First-principles data

At the TPSS level, alpha-quartz SiO2 (at 1.5 GPa) shows a calculated lowest direct bandgap of 6.421 eV. As measured, SiO2 (P42/mnm) at ambient pressure has an optical gap of 8.75 eV (single crystal, 290 K, optical absorption threshold).

At the PET-MAD-S 1.6+D3(BJ) (machine-learned potential) level, rhombohedral Mg5SSeTe3 (R3m) shows a mean atomic volume of 29 Å^3/atom.

According to r2SCAN+rVV10, cubic HfPdNiGa (F-43m) has a mean atomic volume of 15 Å^3/atom.

At the DFT-HSE06 level, Cd3Cu (Pmm2) shows a lowest zone-centre optic mode frequency (negative when imaginary) of 61.26 cm^-1.

According to r2SCAN+D3(BJ)-ATM, monoclinic Zn6TaV3O16 (Cm) (remark: doubtful) has a conduction-band effective mass of 4.10 mₑ.

According to PET-OMAD-S+D3(BJ) (machine-learned potential), orthorhombic AuCOBr (Pmmn) (remark: doubtful: it relaxed to a cell whose proportions differ from the given one's by over 8%) has a mean atomic volume of 21 Å^3/atom.

At the PET-MAD-S 1.6 (machine-learned potential) level, hexagonal Mg3Pt2ZnGa3 (P-62m) shows an elastic stiffness coefficient c44 of 49.53 GPa, a ν (Hill average) of 0.263, a speed of sound (longitudinal, polycrystalline) of 4.317 km s⁻¹, a transverse elastic wave velocity in the polycrystal of 2.447 km s⁻¹ and a Debye temperature Θ_D from the average sound velocity of 320.1 K.

At the DSH level, cubic Rb3InH6 (Fm-3m) shows a calculated E_gap of 4.4 eV.

At the CHGNet 0.3.0+D3(BJ) (machine-learned potential) level, BaPbWO6 (P312) (remark: without LO-TO splitting) shows a maximum zone-center phonon frequency (no LO-TO splitting) of 664 cm^-1.

According to DFT-HSE06, rhombohedral RuAuBi2O6 (R3) (remark: doubtful) has a calculated E_gap of 1.4 eV.

According to DFT-PBEsol, Ta6AgAu3 (Amm2) has a mean atomic volume of 17 Å^3/atom.

At the PET-OMat-S (machine-learned potential) level, LaNiCuSi (P63mc) shows a lowest zone-centre optic mode frequency (negative when imaginary) of 50.21 cm^-1.

At the GW (G0W0 from r2SCAN) level, tetragonal ScAl5N6 (P-4m2) (-0.8% biaxial strain in the (110) plane) (remark: doubtful: the step to a band edge, which was taken from another method's bands, may not hold here) shows a calculated E_gap of 4.1 eV.

At the DFT-PBEsol level, orthorhombic K3CuO2 (Ibam) shows a direction-averaged optical dielectric constant of 3.554 and a mean long-wavelength refractive index of 1.885.

At the r2SCAN+rVV10 level, orthorhombic Sc2CoNi5B4 (Cmmm) (remark: doubtful: the cell and its end members may not have kept one structure) shows a mixing energy relative to ScCo3B2 and ScNi3B2 in the P6/mmm structure of -10.75 meV/atom.

At the GLLB-SC level, trigonal Sr3Se2Te (P-3m1) shows a reciprocal of the direction-averaged inverse hole effective mass of 0.574 mₑ.

According to DFT-r2SCAN, orthorhombic BeCd3Se2Te2 (Pmm2) has a formation energy of -0.6 eV atom⁻¹.

According to BLYP, zinc-blende BP (F-43m) (+2% uniaxial strain along [110], other dimensions held) has an ε_s of 9. Experiment gives unstrained BP (F-43m) a static permittivity of 11.

At the DFT-HSE06 level, orthorhombic LaTaO4 (+1% uniaxial strain along [010]) shows a calculated lowest direct bandgap of 5.082 eV.

At the PET-OMat-S (machine-learned potential) level, hexagonal SrAuSb (P63/mmc) shows a mean atomic volume of 29 Å^3/atom. Experiment gives it a volume of 27.40 Å³/atom (diffraction).

According to DFT-r2SCAN, hexagonal W (P6/mmm) has a mean atomic volume of 16 Å^3/atom. Measurements on W (Im-3m) find a volume of 15.85 Å³/atom (diffraction).

According to DFT-r2SCAN, K2CuIrH6 (P-3m1) (-0.5% biaxial strain in the (0001) plane) (remark: without LO-TO splitting) has a maximum zone-center phonon frequency (no LO-TO splitting) of 1972 cm^-1.

According to MACE-MPA-0+D3(BJ) (machine-learned potential), cubic BeCuP (F-43m) has a mean atomic volume of 12 Å^3/atom.

According to DFT-HSE06, zircon-type ScVO4 (at 2 GPa) has a calculated lowest direct bandgap of 4.267 eV. In the lab, ScVO4 (I41/amd) at ambient pressure shows an optical gap of 3.49 eV (77 K, lowest band of the luminescence excitation spectrum).